Q: What does MS-PBEl give for FrRuF6 (space group R-3)?
A: The average volume per atom is 21.6 Å3/atom.

Q: What does rVV10 give for SnCl2 (space group C2/m) (+2.4% biaxial strain in the (100) plane) (remark: without LO-TO splitting)?
A: The highest optical phonon frequency at Γ is 225 cm⁻¹.

Q: What does r²SCAN+D4 give for MgZnCd5O7 (space group Cm)?
A: The electron band mass is 0.12 m_e.

Q: What does BEEF-vdW give for Y2ZrTaAs2 (space group No. 71)?
A: The average volume per atom is 21.4 Å3/atom.

Q: What does DFT-r2SCAN give for MgScCu (space group No. 107)?
A: The D_calc is 3.925 g/cm^3, the average distance from each atom to its closest neighbor is 2.745 angstrom, the a-axis lattice constant is 3.168 angstrom, the lattice constant c is 11.20 angstrom and the average of the 8 shortest interatomic distances from the Cu site is 2.745 angstrom.

Q: What does DFT-r2SCAN give for VRhSb (space group No. 216) (under an applied pressure of 2.5 GPa)?
A: The average volume per atom is 18.1 Å3/atom.

Q: What does DFT-HSE06 give for CsKAg2ZrS4 (space group P2) (remark: doubtful: it includes the strain energy of another functional's geometry)?
A: The formation energy referenced to the C222 phases of K2Ag2ZrS4 and Cs2Ag2ZrS4 is 0.592 meV/atom.

Q: What does DFT-HSE06 give for TaAgCu2 (space group No. 123)?
A: The calculated bandgap is 0.00 eV.

Q: What does DFT-PBEsol give for Si3C (space group C2/m)?
A: The average volume per atom is 14.6 Å3/atom.

Q: What does DD-r²SCANH give for Li2ScTlS2Se2 (space group No. 1) (-2.25% strain along [010], no Poisson relaxation)?
A: The calculated Eg^dir is 3.341 eV.

Task: estimate the optB88-vdW+U result for ordered GdNiSi2.5Ge0.5 (space group No. 38).
Answer: net spin moment 1.41 μB per atom

Task: estimate the PET-OMat-S (machine-learned potential) result for ordered Hg0.5Cd0.5Se0.75Te0.25 (space group No. 115) (remark: without LO-TO splitting).
Answer: highest optical phonon frequency at Γ 166 cm⁻¹

Task: estimate the GFN1-xTB (tight binding) result for InAl4NAs4 (space group No. 160) (fixed InGa4NAs4 cell).
Answer: min. optical phonon freq. at Γ (imag. as negative) 27.41 cm⁻¹

Q: What does DFT-HSE06 give for chalcopyrite copper gallium sulfide (-1.5% isotropic strain within the (001) plane) (remark: without LO-TO splitting)?
A: The highest optical phonon frequency at Γ is 371 cm⁻¹.
In the lab, unstrained CuGaS2 (chalcopyrite, I-42d) shows a highest zone-centre phonon of 372 cm⁻¹ (Raman spectroscopy).

Q: What does MACE-MPA-0 (machine-learned potential) give for MgPt6Ga (space group No. 123)?
A: The average volume per atom is 15.4 Å3/atom.

Task: estimate the DFT-HSE06 result for ordered Hf0.5Zr0.5Ti4Mn (space group No. 2).
Answer: heat of formation 0.17 eV per atom

Task: estimate the DFT-HSE06 result for LaPd2In (space group No. 166).
Answer: elastic modulus C13 51.95 GPa, elastic modulus C33 96.18 GPa, elastic modulus C44 27.45 GPa, Poisson's ratio from the Hill-averaged bulk and shear moduli 0.324, aggregate compressional wave velocity VP 3.718 km s⁻¹ and isotropic aggregate VS 1.896 km s⁻¹

Q: What does DFT-PBEsol give for CsSnSb (space group R3m)?
A: The compression modulus is 23 GPa.

Task: estimate the DFT-PBEsol result for Ga2AlP2Sb (space group No. 119).
Answer: elastic modulus C13 52.81 GPa, elastic modulus C33 106.5 GPa, elastic modulus C44 50.53 GPa, Poisson's ratio from the Hill-averaged bulk and shear moduli 0.261, calculated Vickers hardness (empirical relation) 6.185 GPa and aggregate compressional wave velocity VP 5.459 km s⁻¹

Task: estimate the MACE-MPA-0+D3(BJ) (machine-learned potential) result for orthorhombic Sb2Se3 (space group Pnma) (+1% uniaxial strain along [001]).
Answer: average volume per atom 27.5 Å3/atom
As measured, unstrained Sb2Se3 (Pnma) has a volume of 26.92 Å³/atom (diffraction).

Q: What does DFT-HSE06 give for CsOsF6 (cesium hexafluoroosmate(V)) (space group No. 166)?
A: The average volume per atom is 19.8 Å3/atom.

Q: What does DFT (LDA) give for SnH (space group R-3m)?
A: The calculated bandgap is 0.00 eV.

Task: estimate the PET-OMat-S (machine-learned potential) result for Mg2NF (space group No. 141).
Answer: average κL at 300 K 12.73 W/m-K, κL perpendicular to c at 300 K 14.58 W/m-K, c-axis lattice thermal conductivity at 300 K 9.015 W/m-K and direction-averaged lattice contribution to the thermal conductivity at 300 K with every element isotopically pure 12.95 W/m-K

Q: What does MACE-MPA-0 (machine-learned potential) give for AgGaSeTe (space group No. 9)?
A: The shear modulus (VRH average) is 14.55 GPa, the E_Hill is 38.90 GPa, the Poisson's ratio from the Hill-averaged bulk and shear moduli is 0.337, the aggregate compressional wave velocity VP is 3.264 km s⁻¹, the isotropic aggregate VS is 1.618 km s⁻¹ and the Debye temperature from elastic wave velocities is 176.6 K.